Simulation summary

PBEsol predicts that InGaAlP3 [#156] has a compression modulus of 78 GPa. PET-MAD-S 1.6 (machine-learned potential) gives wurtzite InN [P63mc] a compression modulus of 139 GPa. As measured, it has a bulk modulus of 125.5 GPa (powder, x-ray diffraction in a diamond-anvil cell). EAM (force field) gives CoAl4 [#166] (remark: doubtful: it relaxed to a cell whose proportions differ from the given one's by over 8%) a compression modulus of 79 GPa. PET-OMat-S (machine-learned potential) gives vacancy-ordered double perovskite Cs2SnCl6 a compression modulus of 8 GPa. PBE predicts that AgZn [#221] (with the lattice vectors of CuZn) has a compression modulus of 256 GPa. SevenNet-l3i5 (machine-learned potential) predicts that Pb2SnTiO6 [#38] has a compression modulus of 62 GPa. MACE-MPA-0 (machine-learned potential) predicts that W3Pt [Pm-3m] has a compression modulus of 306 GPa. PET-OMat-S (machine-learned potential) predicts that In3Ga2AlP6 [P3m1] has a compression modulus of 67 GPa. MACE-MPA-0 (machine-learned potential) gives Al7Ge2Si7 [P3m1] a compression modulus of 57 GPa. MACE-MPA-0 (machine-learned potential) gives LuAl5 [#191] a compression modulus of 79 GPa. EAM (force field) predicts that Ni [Fm-3m] has a compression modulus of 181 GPa. When it is measured, the bulk modulus is 186 GPa (isothermal). PBEsol predicts that NbSiAs [#129] has a compression modulus of 167 GPa.